| crystal | space group | theory | result | observed |
|---|---|---|---|---|
| Ru | R-3m | PBEsol | N(E) within ~0.2 eV of E_F 0.851 states/eV per atom; average band velocity magnitude at E_F 5.484 10⁵ m/s; directionally averaged bare plasma frequency 7.608 eV; in-plane Drude plasma frequency 8.511 eV; free-carrier plasma energy in the c direction 5.365 eV; orientationally averaged ρλ figure of merit 5.506 10⁻¹⁶ Ω m² | Ru (P63/mmc): product of resistivity and mean free path = 5.06 10⁻¹⁶ Ω m² (film, by Fuchs' model, Fuchs-Sondheimer fit of resistivity against thickness) |
| H2I3 | Fdd2 | rVV10 | N(E) within ~0.2 eV of E_F 0.546 states/eV per atom | - |
| ZnAgVO4 | I-4 | HSE06 | ΔH_f -1.74 eV per atom | - |
| ordered CdBr1.25Cl0.75 | Pm | PET-OMAD-S+D3(BJ) (machine-learned potential) | mean atomic volume 25.6 A^3/atom | - |